Formula  Space group  Case  Theory  Remark  Result  experiment
MoLaSbO₆  P2₁/c  -  DFT-r2SCAN  -  mean atomic volume 15.4 Å^3/atom  -
sodium hafnium tantalum nitride NaHf₂TaN₄  R3̄m  (011̄8) surface  DFT-r2SCAN  -  surface energy per unit area 1.25 J m⁻²  -
PtSeCl  P2/c  no spin  rev-vdW-DF2  -  theoretical minimum direct band gap 0.48 eV  -
ScGeSe  P4/nmm  -  DFT-r2SCAN  -  K_0 84 GPa  -
Na2SiO3  Cmc21  -  DFT-HSE06  -  theoretical band gap E_g 5.78 eV  -
nickel beryllium silicide Ni₂BeSi₂  P4/mmm  -  DFT-r2SCAN  -  mean atomic volume 11.2 Å^3/atom  -
Cd₃MgY₂As₂Se₄  Cm  -  r²SCAN+rVV10  -  net spin moment 0.00 μB per atom  -
barium hydride iodide  P4/nmm  -  r²SCAN+rVV10  -  mean atomic volume 28.5 Å^3/atom  volume = 28.73 Å³/atom (diffraction)
cesium nickel arsenide CsNi₄As₂  Cmmm  -  DFT-r2SCAN  the magnetic order is undecided  highest magnetic moment on any atom 0.23 Bohr magnetons; μ_0M 0.00 T; magnitude of the spin polarization at the Fermi level 0.00 %; energy of the lowest non-ferromagnetic order relative to the ferromagnetic state -1 meV per magnetic atom  -
silver orthovanadate (100)  P4̄3n  -  DFT-r2SCAN  may be polar  surface energy per unit area 0.58 J m⁻²  -
silica sodalite (silicon(IV) oxide)  -  (110) surface  DFT-r2SCAN  may be polar  surface energy per unit area 2.11 J m⁻²  SiO2 (phase not stated): mean surface energy = 0.287 J/m² (surface free energy in vacuo)
Zr9C6As4  R-3m  (01-12) surface  DFT-r2SCAN  -  surface energy per unit area 1.49 J m⁻²  -
alpha-lithium boronitride  -  -  a fit to the RPA's screening (on r²SCAN's bands)  -  inverse screening radius 1.30 Å⁻¹  -
niobium iron silicide Nb₃Fe₃Si₂  R3̄m  -  DFT-r2SCAN  -  highest magnetic moment on any atom 2.40 Bohr magnetons; μ_0M 0.70 T; magnitude of the spin polarization at the Fermi level 16 %; energy of the lowest non-ferromagnetic order relative to the ferromagnetic state 12 meV per magnetic atom  -
ZnCdTh₂As₂N₂  P4/nmm  -  r²SCAN+rVV10  -  crystal density 8.77 g/cc; ΔE vs. competing phases 4 meV per atom; cohesive energy (E_coh) 5.23 eV/atom  -
zinc indium aluminum selenide Zn₃InAl₅Se₁₂  C2  -  DFT-HSE06  -  theoretical band gap E_g 2.53 eV  -